Calculated properties

According to PET-OMAD-S (machine-learned potential), A15 V3Pd (space group Pm-3n) (+1.5% uniaxial strain along [111]) has a volume of 13.4 Å³/atom. Measurements on unstrained V3Pd (Pm-3n) find a volume of 14.07 Å³/atom (diffraction).
At the N12 level, intermetallic Sc<sub>2</sub>Zr<sub>3</sub>Co<sub>2</sub> (space group C2/m) (remark: doubtful: it includes the strain energy of another functional's geometry) shows a formation energy of -0.24 eV/atom.
At the EAM (force field) level, intermetallic Ta<sub>3</sub>AgAu (space group Fmm2) (Fmm2 ordering) (remark: doubtful: it relaxed to a cell whose proportions differ from the given one's by over 8%) shows a bulk modulus of 149 GPa.
At the DFT (r2SCAN) level, TiVGe<sub>2</sub> (titanium vanadium germanide) (space group Pmm2) shows a longest distance from V to its first shell of neighbours of 2.932 Å.
According to WC, intermetallic Fe<sub>2</sub>CoNi (space group P4/mmm) (biaxially strained by -4.5% in the (110) plane) has a magnetic moment of 1.87 μB/atom.
According to DFT (PBEsol), Nb<sub>4</sub>VB<sub>6</sub> (niobium vanadium boride) (space group Cmmm) has a density of states within about 0.4 eV of the Fermi level of 0.332 states/eV per atom.
At the DD-r2SCANH level, BaTeF6 (space group C2) shows a calculated band gap of 8.17 eV.
At the DFT (PBEsol) level, Sn<sub>3</sub>Pb<sub>3</sub>STe<sub>5</sub> (space group Cm) (under biaxial strain of -2.4% in the (001) plane, other dimensions fixed) (remark: doubtful: two programs disagree under PBEsol) shows an energy relative to the unstrained cell of 14.64 meV/atom.
According to DFT (LDA), CdHgZnS<sub>3</sub> (cadmium mercury zinc sulfide) (space group P3m1) (remark: without LO-TO splitting) has a highest zone-center phonon of 352 cm-1.
At the DFT (LDA) level, a sheet of AgF (-1% biaxial strain in its plane) shows a work function of 8.08 eV.
At the DFT (PBEsol) level, tungsten monocarbide (WC) (space group Fm-3m) (remark: without LO-TO splitting) shows a highest zone-center phonon of 422 cm-1.
According to PET-OMAD-S (machine-learned potential), B<sub>5</sub>P<sub>2</sub>AsSb<sub>2</sub> (space group R3m) (ordered, space group R3m, 12% unlike pairs) has a transverse speed of sound in a polycrystal of 4.293 km/s and an elastic Debye temperature of 580.9 K.
At the DFT (r2SCAN) level, La<sub>4</sub>ScGa<sub>3</sub>O<sub>12</sub> (lanthanum scandium gallium oxide) (space group P-1) shows a bulk modulus of 175 GPa.
According to HSE12, Bi3As5Te6 (space group Pm) (+2% biaxial strain in the (001) plane, other dimensions held) has a calculated band gap of 0.00 eV.
According to DFT (r2SCAN), dizirconium silicide (Zr<sub>2</sub>Si) (space group Pnma) (under biaxial strain of +2.4% in the (001) plane, other dimensions fixed) has a mean distance to the nearest neighbour of 2.793 Å, a shortest distance from Zr to its first shell of neighbours of 2.745 Å and a longest distance from Zr to its first shell of neighbours of 3.320 Å.
At the rMS-RPBEl level, TiZr<sub>3</sub>C<sub>3</sub> (titanium zirconium carbide) (space group R3m) (at the lattice parameters of TiNb<sub>3</sub>C<sub>3</sub>) shows a calculated band gap of 0.00 eV.
According to rev-vdW-DF2, Pt<sub>2</sub>Re<sub>2</sub>Se<sub>5</sub>Te<sub>3</sub> (space group P3m1) has a magnetic moment of 0.03 μB/atom.
According to DFT (r2SCAN), Ba<sub>2</sub>Cu<sub>2</sub>Cr<sub>2</sub>TeS<sub>5</sub> (space group Pm) has a calculated band gap of 0.48 eV.
According to hybrid DFT (HSE06), intermetallic FePtNi<sub>14</sub> (space group Amm2) has a density of states within about 0.4 eV of the Fermi level of 0.279 states/eV per atom, a spin polarisation near the Fermi level of -19.46 % and a largest spin moment on one atom of 3.352 μB.
According to SevenNet-l3i5 (machine-learned potential), Y3CoZn2Al3 (space group P-62m) has a bulk modulus of 74 GPa.
At the DFT (r2SCAN) level, intermetallic SrPt<sub>2</sub>Zn<sub>3</sub> (space group P6/mmm) shows a lattice constant a of 5.602 Å, a lattice constant c of 4.068 Å, a density of 10.12 g/cm³, a mean distance to the nearest neighbour of 2.704 Å and a shortest distance from Pt to another atom of 2.598 Å.
According to DFT (PBEsol), Ta<sub>4</sub>MoSi<sub>3</sub>C<sub>8</sub> (space group P3m1) has a volume of 12.4 Å³/atom.
At the DFT (r2SCAN) level, intermetallic La<sub>3</sub>RuSn (space group Pm-3m) shows a bulk modulus of 57 GPa.
According to PET-OMAD-S (machine-learned potential), Na2AgPd3Al4 (space group P-4m2) (remark: doubtful: it relaxed to a cell whose proportions differ from the given one's by over 8%) has a lowest optical phonon at the zone centre (negative if imaginary) of 49.83 cm⁻¹.